Simulation summary

formula; symmetry; case; theory; remark; result; experiment
Pt5S4Se6; P1; neutral Pt vacancy (site 4 of 5), 30-atom cell, from the pure elements; MS2; doubtful: it includes the strain energy of another functional's geometry; formation energy 3.0 eV; -
Al2NP; P3m1; (11-20)-oriented surface, 3.5 Å film; PBEsol; -; ionization potential 5.8 eV; -
In4Se3; Pnnm; (100) surface, 12.1 Å film; PBE; -; calculated smallest direct gap 0.344 eV; bulk In4Se3 (Pnnm): band gap 0.86 eV (single crystal, (100) face, 15 K, ultraviolet photoemission)
WC-type TaN; -; (11-20)-oriented surface, 8.8 Å film; PBEsol; -; surface energy 3.5 J/m²; -
Pd2As; P-62m; Ge_As defect (site 1 of 2), 16.7% Ge; r2SCAN; -; density of states within about 0.4 eV of the Fermi level 0.460 states/eV per atom; -
Mg4Ge4SN7; P1; close pair; optB86b-vdW; doubtful: it includes the strain energy of another functional's geometry; interaction energy of the pair (negative for attraction) -1.268 eV; -
TaV2W3; Cmmm; (010)-oriented surface, 6.7 Å film; LDA; -; surface energy 3.3 J/m²; -
CdI2-type SnSe2; -; two-dimensional crystal, 2 layers; MS2; -; hole mass (harmonic mean over directions) 0.347 m_e; -
SnGeSSe; R3m; neutral Ge vacancy, 28-atom cell; WC; -; calculated gap between filled and empty levels 0.000 eV; -
TaWO4; Cmmm; (010)-oriented surface, 7.1 Å film; PBE; -; density of states within about 0.2 eV of the Fermi level 0.400 states/eV per atom; -
W2MoS4Se2; -; neutral Se_W defect (next to 4 S and 2 Se) in a sheet, 27-atom cell, from the pure elements; PBEsol; -; formation energy 5.9 eV; -
wurtzite CdS; -; (10-10)-oriented surface, 10.9 Å film; GLLB-SC; -; calculated band gap 2.8 eV; bulk CdS (wurtzite, P63mc): band gap 2.41 eV (direct)